Simulation summary

crystal & symmetry & method & result & lab value \\
\hline
rhombohedral K$_{2}$Te$_{7}$ & R$\bar{3}$, #148 & HSE06 & theoretical energy gap 0.98 eV & - \\
hexagonal LaPtSb & P6$_{3}$mc, #186 & r2SCAN+rVV10 & density 10.05 g/cm³; energy above the lowest-energy combination of other phases -94 meV per atom; cohesive energy 5.71 eV/atom; electronic DOS g(E$_{F}$) 0.20 per eV per atom & - \\
Li2YAu4 & I4/mmm & r2SCAN & density 11.59 g/cm³; cohesive energy 3.69 eV/atom; electronic DOS g(E$_{F}$) 0.427 per eV per atom & - \\
Li2BaSiSe4 & I-42m & HSE06 & theoretical energy gap 2.81 eV & band gap = 2.47 eV (tetragonal) \\
V4MoC4 & I4/m & r2SCAN & density 6.41 g/cm³; cohesive energy 6.61 eV/atom; electronic DOS g(E$_{F}$) 0.481 per eV per atom & - \\
monoclinic SrCaN$_{2}$ & C2/m, #12 & r2SCAN & cell volume per atom 19.9 A^3/atom & - \\
Tl3Cr4F13 & I4/mmm & r2SCAN & net magnetic moment μ 0.00 μB/atom & - \\
monoclinic PtSi$_{2}$As$_{2}$ & Cc, #9 & r2SCAN+rVV10 & cell volume per atom 18.3 A^3/atom & - \\
orthorhombic SrCu$_{2}$GeSe$_{4}$ & Ama2, #40 & HSE06 & theoretical energy gap 1.69 eV & - \\
demicheleite-(I) (BiSI) & Pnma & r2SCAN & r2SCAN electronic dielectric constant 8.97 & - \\
monoclinic Be$_{2}$Al$_{2}$Se$_{5}$ & C2, #5 & r2SCAN+rVV10 & ΔE$_{f}$ -0.97 eV/atom & - \\
triclinic Ni$_{7}$In$_{2}$Si$_{8}$O$_{26}$ & P1, #1 & r2SCAN & ΔE$_{f}$ -2.24 eV/atom & - \\
NiAlSi & I4/mmm & r2SCAN & cell volume per atom 13.8 A^3/atom & - \\
V3Mo2O6 & C2/m & r2SCAN+U & theoretical lowest direct bandgap 1.63 eV & - \\
chalcopyrite lithium gallium ditelluride & I$\bar{4}$2d, #122 & HSE06 & theoretical lowest direct bandgap 2.57 eV; bandgap calculated with spin–orbit coupling (SOC) 2.23 eV; density 4.59 g/cm³; energy above the lowest-energy combination of other phases -36 meV per atom & band gap = 2.31 eV (chalcopyrite), band gap = 2.41 eV \\
Fr2CdSnPo4 & I-42m & r2SCAN+rVV10 & net magnetic moment μ 0.00 μB/atom & - \\